DFT results

AlIrTaLi (F-43m), under 8 GPa by GGA-PBEsol (remark: doubtful) → static permittivity 32
MgNb2Sc (P4/mmm) by GGA-PBEsol (remark: doubtful: the average over energy may be far from the value at the Fermi level itself, and can even change the other way) → density of states within about 0.2 eV of the Fermi level 1.165 states/eV per atom
Pb2K2O3 (I2_13) by HSE → volume 22 Å³/atom; vs experiment: volume 21.31 Å³/atom (diffraction)
ZrFe4Co (R3m) by GGA-PBEsol → volume 13 Å³/atom